compound & symmetry & case & measured & functional & remark & result \\
\hline
α-Si$_3$N$_4$ & P31c, No. 159 & -1.5% biaxial strain in the (0001) plane & - & DFT-PBE & - & ε$_{zz}$ (z normal to the (0001) plane) 0.866 % \\
Ga6TeSe2S3 & - & sheet & - & DFT-r2SCAN & doubtful & electron affinity χ 3.93 eV \\
SrTiN2 & P4/nmm & at 5 GPa & - & DFT-PBEsol & - & relative change in volume ΔV/V$_0$ -3.511 % \\
2H-InAs & - & +0.75% shear strain between [1-100] and [11-20] & InAs (P63mc): highest zone-centre phonon = 217.2 cm⁻¹ (nanostructure, 78 K, Raman scattering) & GFN1-xTB (tight binding) & without LO-TO splitting & highest phonon wavenumber at q = 0 (without LO–TO splitting) 232 1/cm \\